First-principles data

LaNbO8Si2 (space group I-4m2, tetragonal) by DFT-PBEsol => low-frequency dielectric constant 18
wurtzite indium monophosphide (space group P6_3mc, hexagonal), -0.75% uniaxial strain parallel to [1-100] by SCAN+rVV10 => average volume per atom 25 Å³ per atom [observed: unstrained InP (F-43m): volume = 25.41 Å³/atom (diffraction)]
elpasolite Cs2NaLuBr6 (space group Fm-3m) by WC => calculated band gap Eg 4.3 eV
ordered AlSb0.75As0.25 (space group R-3m, rhombohedral), under an applied pressure of 6 GPa by vdW-DF3-opt2 => D(E) averaged from about 0.2 eV below to about 0.2 eV above EF 0.396 states/eV per atom
Ca2F6Sr (space group P-31m, trigonal), -0.8% (0001) biaxial strain by DFT-HSE06 (remark: without LO-TO splitting) => maximum zone-center phonon frequency (no LO-TO splitting) 389 cm-1
Ag2BeS4Sn (space group I-4, tetragonal) by DFT-r2SCAN => lattice parameter along the a axis 5.733 Å, lattice parameter c 10.32 Å, density 4.617 g/cm³, mean nearest-neighbour distance 2.267 Å
Cd3Sn2Te5 (space group C2/m, monoclinic) by DFT-r2SCAN => density 6.802 g/cm³, mean nearest-neighbour distance 3.052 Å, lattice parameter along the a axis 13.79 Å, b 6.221 Å, lattice parameter c 9.748 Å, cell angle beta (conventional cell) 134.9 deg
Ta5NbS6 (space group P-31m) by PET-OMat-S (machine-learned potential) => average volume per atom 15 Å³ per atom
Ag2Hf (space group P4/nmm, tetragonal) by PET-OMat-S (machine-learned potential) => softest optical mode frequency at q = 0 (negative if unstable) 55.68 cm-1
CoAsO4 (space group C2/m) by MACE-MPA-0+D3(BJ) (machine-learned potential) => softest optical mode frequency at q = 0 (negative if unstable) 184.1 cm-1
magnesium monosulfide (space group P4_2/mnm, tetragonal), -1% (110) biaxial strain by DFT-PBEsol (remark: without LO-TO splitting) => maximum zone-center phonon frequency (no LO-TO splitting) 373 cm-1 [observed: unstrained MgS (Fm-3m): highest zone-centre phonon = 240 cm⁻¹ (infrared spectroscopy)]
Y2ScZn (space group P4mm) by r2SCAN+SOC => calculated band gap Eg 0.0 eV
Ge3As4 (space group P-43m) by TPSS => formation enthalpy 0.0 eV/atom
AsGaIn2PSb (space group Cm, monoclinic), shear strain of +2.25% between the [100] and [010] directions by DFT-r2SCAN (remark: without LO-TO splitting) => maximum zone-center phonon frequency (no LO-TO splitting) 339 cm-1
Co4IrMn (space group F-43m, cubic) by DFT-HSE06 => magnetic moment 2.1 Bohr magnetons per atom
C2GeSi5 (space group Pmm2) by DFT-HSE06 => average volume per atom 15 Å³ per atom